Simulation summary

When SrBi$_2$O$_4$ [C2/m, monoclinic] (at 2 GPa) is calculated with r2SCAN+D3(BJ), the conduction-band effective mass is 0.45 m_e.
We ran r2SCAN on Ti4PtNiAl6 [Imm2] (+1% biaxial strain in the (001) plane, other dimensions held) and found that its mean nearest-neighbour distance is 2.732 Å, its minimum first-shell coordination distance d$_{min}$ of Ti is 2.700 Å and its longest Ti bond length in the first coordination shell is 2.958 Å.
We ran r2SCAN on Ag$_3$Ga$_2$ [C2/m, monoclinic] and found that its average DOS within approximately ±0.2 eV of the Fermi level is 0.251 states/eV per atom.
We ran r2SCAN on Mg2NiCu [Fm-3m] and found that its cell parameter a is 6.135 Å, its density ρ is 4.916 g cm⁻³ and its mean nearest-neighbour distance is 2.656 Å.
We ran EAM (force field) on Ti$_2$TaW$_5$ [P4$_2$/mmc, tetragonal] and found that its lowest optical-branch frequency at the BZ center (negative for an imaginary mode) is 101.5 1/cm.
When ordered Si$_{0.5}$Ge$_{0.5}$ [P-6m2, hexagonal] (under biaxial strain of +0.75% in the (10-10) plane) is calculated with r2SCAN, the hole conductivity effective mass (directional harmonic mean) is 0.187 m_e, the ΔE vs. the undeformed cell is 1.361 meV/atom and the average in-plane stress (tensile positive) is 1.467 GPa.
We ran PBEsol on ZnNbVO$_6$ [Cm, monoclinic] (+1% uniaxial deformation along [100]) and found that its cell volume per atom is 11.6 Å³/atom.
We ran PBEsol on CsAuTeSe$_2$ [C2/c, monoclinic] and found that its transverse sound velocity v$_t$ of the polycrystalline aggregate is 1.113 km/s and its θ$_D$ from elastic constants is 116.7 K.
We ran r2SCAN on Co5PdNi2 [R3m] (at 15 GPa) and found that its computed bandgap energy is 0.00 eV.
When Cu$_8$Al [I4/mmm, tetragonal] is calculated with HSE06, the cell volume per atom is 12.2 Å³/atom.
Experimentally, CeS (Fm-3m) has a band gap of 0 eV (cubic, metallic, no gap). When CeS (cerium monosulfide) [Fm-3m, cubic] is calculated with HSE06, the computed bandgap energy is 0.00 eV.
When LaAg$_2$InO$_2$Se$_2$ [P4mm, tetragonal] is calculated with PBEsol, the lowest optical-branch frequency at the BZ center (negative for an imaginary mode) is -49.34 1/cm.
We ran PBEsol+DMFT on Au4NiGa [Cmmm] and found that its largest lasting magnetic moment of any d shell in the paramagnetic regime is 0.152 Bohr magnetons, its maximum short-time (τ = 0) d-shell moment is 0.985 Bohr magnetons and its quasiparticle mass renormalisation is 1.339.
We ran PBEsol on Rb2TeCl4I2 [I4/m] (remark: without LO-TO splitting) and found that its highest optical phonon frequency at Γ is 259 1/cm.
We ran revM11 on YS2 [C2/m] (on the lattice of LuS2) and found that its computed bandgap energy is 7.83 eV.
We ran PBEsol on Pb2CdS3 [I4/mmm] (remark: without LO-TO splitting) and found that its highest optical phonon frequency at Γ is 265 1/cm.
We ran optB88-vdW on Ir7Al3 [C2/m] (-2% biaxial strain in the (010) plane) and found that its average DOS within approximately ±0.2 eV of the Fermi level is 0.473 states/eV per atom.
When Pt$_4$SnS$_6$Se$_4$ [P3m1, trigonal] (at 0.5 GPa) is calculated with r2SCAN+rVV10, the cell parameter a is 3.641 Å, the unit cell dimension c is 26.44 Å, the density ρ is 7.697 g cm⁻³, the mean nearest-neighbour distance is 2.467 Å and the ⟨d⟩ from the Pt site to its 6 NNs is 2.442 Å.
When NbB2 (P6/mmm) is measured, the formation enthalpy is -198 kJ/mol (298 K, calorimetry). When NbB$_2$ (niobium diboride) [R-3m, rhombohedral] is calculated with PBEsol, the E$_f$ is -0.69 eV/atom.
We ran MACE-MPA-0 (machine-learned potential) on LaPtAlO$_6$ [P312, trigonal] and found that its E$_f$ is -2.10 eV/atom.
When NaNbWO$_6$ [P-42$_1$m, tetragonal] (under biaxial strain of -1% in the (001) plane) is calculated with evGW0@r2SCAN, the computed E$_g$ (direct) is 4.202 eV.
We ran MS-B86bl on Pd4GeSi [P4/mmm] and found that its average DOS within approximately ±0.2 eV of the Fermi level is 0.305 states/eV per atom.
As measured, PdGa (P213) has a volume of 14.68 Å³/atom (295 K, diffraction). When PdGa [Pnma, orthorhombic] is calculated with PBEsol, the cell volume per atom is 14.9 Å³/atom.
When C3H6N8 [P-1] (+1% biaxial strain in the (001) plane) is calculated with r2SCAN+D3(BJ) (remark: doubtful), the hole conductivity effective mass (directional harmonic mean) is 2.932 m_e.
Experimentally, unstrained AuCl3 (P21/c) has a volume of 26.81 Å³/atom (diffraction). We ran rev-vdW-DF2 on AuCl$_3$ (gold(III) chloride) [P2$_1$/c, monoclinic] (under biaxial strain of +2% in the (001) plane) and found that its cell volume per atom is 26.3 Å³/atom.
When URhSb [F-43m, cubic] is calculated with MACE-MPA-0 (machine-learned potential), the bulk modulus B is 130 GPa.
We ran r2SCAN on YAgCuPb [F-43m, cubic] and found that its E$_f$ is -0.22 eV/atom.
We ran HSE06 on KNaBeGeBr6 [R3] and found that its computed E$_g$ (direct) is 4.686 eV and its hole conductivity effective mass (directional harmonic mean) is 3.513 m_e.
We ran LAK on ordered Al$_{0.5}$Ga$_{0.5}$ [R-3m, rhombohedral] (under biaxial strain of -0.5% in the (0001) plane) and found that its average DOS within approximately ±0.2 eV of the Fermi level is 0.362 states/eV per atom and its Fermi velocity averaged over the Fermi surface is 15.21 10⁵ m/s.
When BaBiN$_3$ [Pm-3m, cubic] is calculated with PBEsol, the cell volume per atom is 16.5 Å³/atom.
When UCo$_3$ [R-3m, rhombohedral] (under biaxial strain of +1.5% in the (0001) plane) is calculated with CHGNet 0.3.0 (machine-learned potential), the cell volume per atom is 13.6 Å³/atom.
When Zr$_2$PdNiCu$_2$In$_2$ [P-4m2, tetragonal] is calculated with PBEsol, the cell volume per atom is 16.1 Å³/atom.